Within PBE0, Al3InP2As2 (P-4m2, No. 115) is found to have a calculated direct gap Eg,dir of 2.741 eV. Within GW (G0W0@PBE), AlBN2 (R3m, No. 160) is found to have a calculated direct gap Eg,dir of 5.504 eV. Within PBE, Al2GaScN4 (P-42m, No. 111) is found to have a calculated direct gap Eg,dir of 3.245 eV. GaIn2P2As (I-4m2, No. 119) was studied in r2SCAN, where its calculated direct gap Eg,dir equals 0.906 eV. Zn2STe (P3m1, No. 156) (P = 1 GPa) was studied in PBE0@PBE, where its calculated direct gap Eg,dir equals 1.860 eV. Within PBE0@PBE, cubic BAs (F-43m, No. 216) (P = 6 GPa) is found to have a calculated direct gap Eg,dir of 4.787 eV. When BAs (F-43m) at ambient pressure is measured, the smallest direct gap is 4.12 eV (298 K, ellipsometry). cubic RuSe2 (P = 4.5 GPa) was studied in GLLB-SC, where its calculated direct gap Eg,dir equals 1.238 eV. BeTe (F-43m) (+0.8% biaxial strain in the (001) plane) was studied in HSEsol, where its calculated direct gap Eg,dir equals 4.410 eV. Experimentally, unstrained BeTe (F-43m) has a smallest direct gap of 4.2 eV. c-BN was studied in HSE03, where its calculated direct gap Eg,dir equals 10.34 eV. Measurements on BN (hexagonal (h-BN), P63/mmc) find a smallest direct gap of 6.4 eV (film, 300 K, photocurrent spectroscopy). rock-salt LiI ((001) plane strained biaxially by -0.75%) was studied in GW (G0W0@PBE), where its calculated direct gap Eg,dir equals 6.116 eV. In the lab, unstrained LiI (Fm-3m) shows a band gap of 5.9 eV. rhombohedral NaN3 (P = 3 GPa) was studied in HSE06@PBE, where its calculated direct gap Eg,dir equals 5.667 eV. Within HSE06, antifluorite Li2Te is found to have a calculated direct gap Eg,dir of 3.952 eV. Within HSE06@PBE, MgK2F4 (I4/mmm, No. 139) is found to have a calculated direct gap Eg,dir of 9.083 eV. Mg2BaSb2 (P-3m1, No. 164) was studied in AM05, where its calculated direct gap Eg,dir equals 1.529 eV. BaAlGeH (P3m1) (at 8 GPa) was studied in HSE06, where its calculated direct gap Eg,dir equals 1.793 eV. ZnSr2N2 (I4/mmm, No. 139) (at the lattice parameters of Ca2ZnN2) was studied in HSE06@PBE, where its calculated direct gap Eg,dir equals 1.766 eV.